Computed values

Task: estimate the DFT (r2SCAN) result for rhombohedral Hf₂MoAl₃ in R3̄m, #166.
Answer: density 8.47 g/cm³, energy above competing phases -7 meV/atom, cohesive energy 5.31 eV/atom and states at Fermi level 0.61 per eV per atom

Q: What does DFT (r2SCAN) give for Sc17Ti4Ta4C21 in P-1?
A: The formation energy is -0.7 eV/atom.

Q: What does DFT (r2SCAN) give for Co2AlSb in P4/mmm?
A: The formation energy is 0.0 eV/atom.

Q: What does DFT (r2SCAN) give for rhombohedral La₂Co₆Al₂₇ in R3̄m, #166?
A: The net magnetic moment is 0.0 μB/atom.

Task: estimate the DFT (PBEsol) result for monoclinic MgZr₈Al₂Pb₄N₄ in Pm, #6.
Answer: bulk modulus 96 GPa

Task: estimate the derived from HSE06, and from the study of self-trapping (r2SCAN, with the carrier's self-interaction removed), with any spin-orbit correction result for triclinic K₁₅Ga₁₅O₂₈(NH₂)F₃ in P1, #1.
Answer: theoretical band gap, with any spin-orbit shift, less the depth of the self-trapped hole's level 1.91 eV

Q: What does DFT (r2SCAN) give for the (010) surface of monoclinic Li₃Ta₈Ir₈Al₃Sn₅ in Cm, #8?
A: The surface energy is 2.3 J/m2.

Task: estimate the the study of doping limits (r2SCAN, against HSE06's band edges) result for orthorhombic Cu₂GeS₃ in Imm2, #44.
Answer: n-type doping limit below the conduction-band bottom -0.12 eV and p-type doping limit above the valence-band top -0.51 eV

Task: estimate the an estimate of Ce³⁺'s light (r2SCAN+U ΔSCF and a learned potential's force constants, scaled to measurement) result for triclinic Li₁₁Sr₄Ca₄CuP₄N₁₆ in P1, #1.
Answer: estimated energy of Ce³⁺'s 5d-4f emission 1.20 eV

Q: What does r2SCAN+rVV10 give for monoclinic RbAuCl₄ in C2/c, #15?
A: The volume is 28 Å³/atom.
As measured, it has a volume of 29.33 Å³/atom (diffraction).

Task: estimate the band alignment (HSE06, as a correction to r2SCAN+rVV10) result for the (100) surface of Ac4GaN5 in Cmc21 (against: water) (remark: about 0.8 eV more on a face of like energy).
Answer: margin for making oxygen at pH 7 by HSE06 -2.58 eV and limiting margin for splitting neutral water by HSE06 -2.58 eV

Q: What does DFT (r2SCAN) give for triclinic Ag₈Ru₈O₂₇ in P1, #1?
A: The density is 6.93 g/cm³, the energy above competing phases is 15 meV/atom, the cohesive energy is 4.23 eV/atom and the states at Fermi level is 0.33 per eV per atom.

Q: What does r2SCAN+rVV10 give for the (011̄5) surface of rhombohedral MgHf₂N₂Se₂ in R3̄m, #166?
A: The ionization energy is 5.4 eV.

Q: What does hybrid DFT (HSE06) give for hexagonal SrIn₂As₂ in P6₃/mmc, #194?
A: The theoretical band gap is 0.3 eV.

Q: What does DFT (r2SCAN) give for rhombohedral HfNbC₂ in R3̄m, #166?
A: The density is 10.38 g/cm³, the energy above competing phases is -6 meV/atom, the cohesive energy is 7.89 eV/atom and the states at Fermi level is 0.31 per eV per atom.

Q: What does hybrid DFT (HSE06) give for rhombohedral Cs₈NaLi₃Ge₁₂As₄ in R3, #146?
A: The theoretical least direct gap is 2.21 eV, the theoretical band gap with spin-orbit coupling is 2.18 eV, the density is 4.10 g/cm³ and the energy above competing phases is 39 meV/atom.

Task: estimate the DFT (r2SCAN) result for orthorhombic Co₂ZnB₂ in Cmmm, #65.
Answer: volume 9 Å³/atom

Task: estimate the r2SCAN+rVV10 result for orthorhombic MgInSbTe in Pmn2₁, #31.
Answer: density 4.71 g/cm³ and cohesive energy 3.00 eV/atom

Task: estimate the hybrid DFT (HSE06) result for iseite (Mn₂Mo₃O₈).
Answer: theoretical least direct gap 2.68 eV and density 5.89 g/cm³
Experiment gives Mn2Mo3O8 (P63mc) a density of 5.85 g/cm³ (X-ray lattice constants).

Task: estimate the r2SCAN+rVV10 result for cubic CdSnF₆ in Pn3̄, #201.
Answer: density 4.54 g/cm³, energy above competing phases 18 meV/atom and cohesive energy 3.92 eV/atom

Q: What does DFT (LDA) give for the (12-2) surface of CsHf2Te3Se in P21/m?
A: The surface energy is 0.3 J/m2.

Q: What does DFT (r2SCAN) give for the (111) surface of orthorhombic TaNiB in Cmcm, #63 (NSP calculation)?
A: The surface energy is 2.8 J/m2.

Q: What does DFT (r2SCAN) give for hexagonal La₃Pd₁₅Bi₂ in P6₃/mmc, #194?
A: The formation energy is -0.6 eV/atom.

Task: estimate the DFT (r2SCAN) result for the (010) surface of monoclinic Er₂Pt₉Ga₃ in C2/c, #15.
Answer: work function 4.8 eV

Task: estimate the DFT (r2SCAN) result for Ta55Sb8Se10 in C2.
Answer: shear modulus 35 GPa and Young's modulus 95 GPa

Task: estimate the DFT (r2SCAN) result for orthorhombic Mn₄Pd₂Ge₃ in Amm2, #38.
Answer: density 7.75 g/cm³, cohesive energy 3.96 eV/atom and states at Fermi level 0.452 per eV per atom

Task: estimate the DFT (r2SCAN) result for orthorhombic PbTa₂S₄ in Pmc2₁, #26.
Answer: density 7.84 g/cm³, energy above competing phases 41 meV/atom, cohesive energy 5.46 eV/atom and states at Fermi level 0.12 per eV per atom

Q: What does r2SCAN+rVV10 give for the (102) surface of tetragonal ordered MgTe₀.₇₅Se₀.₂₅ in I4̄2m, #121?
A: The surface energy is 0.5 J/m2.

Q: What does DFT (r2SCAN) give for the (100) surface of cubic Ba₄Zn₄Ge₁₉ in I4̄3m, #217 (remark: may be polar)?
A: The surface energy is 0.8 J/m2.

Task: estimate the DFT (r2SCAN) result for hexagonal YThBeAl₂Si₃ in P6₃mc, #186.
Answer: bulk modulus 96 GPa

Q: What does r2SCAN+rVV10 give for triclinic Cs₂S₄O₁₃ in P1̄, #2?
A: The share of the equilibrium shape on its main form of face is 24 % and the sphericity of the equilibrium shape is 0.86.

Task: estimate the r2SCAN+rVV10 result for the (100) surface of monoclinic GeTa₂O₆ in C2/c, #15.
Answer: surface energy 0.6 J/m2